Computed values

| Compound | Space group | System | Theory | Remark | Result | experiment |
|---|---|---|---|---|---|---|
| Cu1 H4 P1 | #65 | - | DFT-PBE | - | DOS(EF) 0.145 states/eV per atom | - |
| ordered GaTe0.25Se0.5S0.25 | #156 | - | SevenNet-l3i5+D3(BJ) (machine-learned potential) | - | V/N 26 Å^3/atom | - |
| hafnium oxide | #152 | +4.5% shear strain between [11-20] and [1-100] | PET-MAD-S 1.6 (machine-learned potential) | - | E(ε) − E(0) 9.793 meV atom⁻¹; shear component of the stress tensor 0.527 GPa | - |
| boron nitride | #187 | started as WC type | rev-vdW-DF2 | - | mean density of states in a window of roughly ±0.2 eV centred on EF 0.219 states/eV per atom; ⟨vF⟩ 8.606 10⁵ m/s; relative energy vs. the P-6m2 polymorph 2536 meV atom⁻¹ | - |
| BiSbTe3 | - | sheet, -3% biaxial strain in its plane | PBE+D3(BJ) | - | ionization potential (IP) 4.8 eV | - |
| MoGeSi | P21/m | - | DFT-PBE | - | cell parameter a 6.239 angstrom; lattice constant b 3.410 angstrom; unit cell dimension c 8.545 angstrom; volumetric mass density 7.186 g/cc; ⟨dNN⟩ 2.552 angstrom; angle between the a and c axes of the conventional cell 90.20 deg | - |
| Co2 Ni1 Pd1 Sn4 | #164 | - | SevenNet-l3i5 (machine-learned potential) | without LO-TO splitting | maximum zone-center phonon frequency (no LO-TO splitting) 229 cm^-1 | - |
| silica | #180 | +1% biaxial strain in the (0001) plane | HSE06@PBE | - | calculated bandgap 7.4 eV | unstrained SiO2 (amorphous, fused silica): band gap = 9.0 eV (298 K) |
| brookite titanium dioxide | #61 | - | LDA+U | - | calculated minimum vertical band gap 2.687 eV | band gap = 3.0 eV (brookite) |
| LaScO3 | P3m1 | - | revPBE | - | hole eff. mass (directional harmonic avg.) 2.056 m0 | - |
| HgZnS2 | P63mc | - | hybrid DFT (HSE06) | - | calculated bandgap 1.2 eV | - |
| ordered Zr0.5Ti0.5Se2 | - | two-dimensional structure, -0.5% biaxial strain in its plane | GFN1-xTB (tight binding) | - | mean density of states in a window of roughly ±0.2 eV centred on EF 0.586 states/eV per atom; E(ε) − E(0) 0.237 meV atom⁻¹; average in-plane stress σ2D (+ tensile, − compressive) -0.212 N/m | - |
| F1 La3 Si2 | #115 | - | DFT-PBEsol | - | cell parameter a 4.167 angstrom; unit cell dimension c 9.110 angstrom; volumetric mass density 5.163 g/cc; ⟨dNN⟩ 2.738 angstrom | - |
| Au1 Rb1 Se1 | #63 | - | DFT-PBEsol | - | static dielectric constant 9 | - |
| bct tin | #139 | - | DFT-PBEsol | - | single-crystal elastic constant C13 52.89 GPa; single-crystal elastic constant C33 78.16 GPa; single-crystal elastic constant C44 13.88 GPa; ν (Hill average) 0.390; polycrystalline P-wave velocity 3.129 km s⁻¹; transverse acoustic velocity vT in polycrystalline form 1.328 km s⁻¹ | Sn (I41/amd): Poisson's ratio = 0.33 (293 K, annealed), transverse speed of sound = 1.67 km/s (293 K, isotropic solid); Sn (phase not stated): longitudinal speed of sound = 3.32 km/s (bulk (plate) velocity) |
| Fe6 Ni1 Pt1 | #123 | -1% uniaxial strain along [100] | DFT-PBEsol | - | mean density of states in a window of roughly ±0.2 eV centred on EF 1.016 states/eV per atom; spin polarization P close to the Fermi level -52.67 %; highest spin magnetic moment among all atomic sites 2.669 μB; E(ε) − E(0) 0.136 meV atom⁻¹; uniaxial stress (+ tensile, − compressive) -0.526 GPa | - |
| rubidium chloride | #194 | - | MS2 | - | V/N 45 Å^3/atom | RbCl (Fm-3m): volume = 35.63 Å³/atom (diffraction) |
| CoFe | P-3m1 | -1% biaxial strain in the (10-10) plane | MACE-MPA-0 (machine-learned potential) | - | V/N 12 Å^3/atom | unstrained CoFe (Pm-3m): volume = 11.66 Å³/atom (diffraction) |
| Al1 N3 Sc2 | #71 | +1% biaxial strain in the (001) plane, other dimensions held | DFT (r2SCAN) | doubtful | me* 0.35 m0 | - |
| Si1 V1 Zr1 | #129 | - | DFT-PBE | - | cell parameter a 3.687 angstrom; unit cell dimension c 7.236 angstrom; volumetric mass density 5.748 g/cc; ⟨dNN⟩ 2.617 angstrom; d_min(V–first shell) 2.559 angstrom; longest V–neighbour distance in the first coordination sphere 2.607 angstrom | a = 3.695, c = 7.212 Å (diffraction) |
| C15 MgZn2 | - | started as R32 | DFT-PBEsol | - | ΔEf -0.1 eV per atom | MgZn2 (P63/mmc): formation enthalpy = -32.7 kJ/mol (298 K, tin solution calorimetry) |
| Al3 Co1 Ni1 Rh1 | #156 | - | SevenNet-0 (machine-learned potential) | - | V/N 12 Å^3/atom | - |
| Al1 B3 N4 | #44 | at 2 GPa | PBE+D2 | - | calculated bandgap 2.0 eV | - |
| ordered ZnS0.5Se0.5 | #160 | at 3 GPa | HSE06@PBE | - | calculated bandgap 2.5 eV | - |
| magnesium iodide | - | two-dimensional structure | HSE06@PBE | - | calculated bandgap 4.6 eV | - |
| zinc-blende aluminum phosphide | - | - | GFN1-xTB (tight binding) | - | V/N 21 Å^3/atom | - |
| TaS2 | - | sheet, +0.8% biaxial strain in its plane | DFT-PBEsol | without LO-TO splitting | maximum zone-center phonon frequency (no LO-TO splitting) 391 cm^-1 | - |
| B1 In1 P2 | #115 | - | DFT-PBEsol | - | single-crystal elastic constant C44 69.11 GPa | - |
| zinc-blende SiGe | F-43m | - | LAK | doubtful: it includes the strain energy of another functional's geometry | ΔEf 0.0 eV per atom | - |
| Al1 As1 Ga2 Sb2 | #156 | - | hybrid DFT (HSE06) | - | calculated bandgap 0.0 eV | - |
| Ba3Ti2SnO9 | Pmm2 | - | vdW-DF-C09 | doubtful | hole eff. mass (directional harmonic avg.) 1.211 m0 | - |
| Co2 Rh1 W1 | #123 | - | DFT-PBE | - | total magnetic moment per atom 0.2 μB/atom | - |